crystal; space group; case; measured; theory; remark; V/N [Å³/atom]
Ga2BN2Sb; Cm; -; -; DFT-r2SCAN; -; 15.2
monoclinic LaHf2Cd3In6; C2/m; -; -; MACE-MPA-0 (machine-learned potential); -; 23.6
cesium silver bismuth bromide double perovskite; -; under 6 GPa pressure; -; DFT-PBEsol; -; 30.2
SrCaPbSnO6; Pc; -; -; DFT-PBEsol; -; 13.5
cubic BaSrAgBi; F-43m; under 4 GPa pressure; -; DFT-r2SCAN; -; 31.5
tetragonal Mg4RhCu3; P4/mmm; -; -; DFT-r2SCAN; -; 15.0
W3MoS4Te4; P3m1; -2% biaxial strain in the (0001) plane; -; PET-OMAD-S+D3(BJ) (machine-learned potential); -; 19.0
tetragonal Ag2ZnPbTe4; I-4; -; -; SevenNet-0 (machine-learned potential); -; 34.7
tetragonal Cd3Pt4Ag; I4/mmm; -; -; DFT-r2SCAN; -; 16.8
tetragonal CuIn3N2S2; P-4m2; -; -; LAK; -; 19.0
orthorhombic Hf2NbIrO8; Cmm2; -; -; DFT-PBEsol; -; 11.8
orthorhombic NbAu5; Cmmm; ε_[001] = -2.4%, uniaxial; -; DFT-HSE06; -; 17.5
monoclinic ordered Mg0.75Zn0.25O; C2/m; +1.5% isotropic strain within the (100) plane; -; DFT-PBEsol; -; 9.6
monoclinic CdHg2MnS4; Cm; -; -; DFT (LDA); not the ground state; 23.3
rhombohedral aluminum carbide; -; ε_[1-100] = -1%, uniaxial; unstrained Al4C3 (R-3m): volume = 11.42 Å³/atom (diffraction); DFT-r2SCAN; -; 11.4
monoclinic TaOsRh2; C2/m; -; -; optPBE-vdW; -; 15.0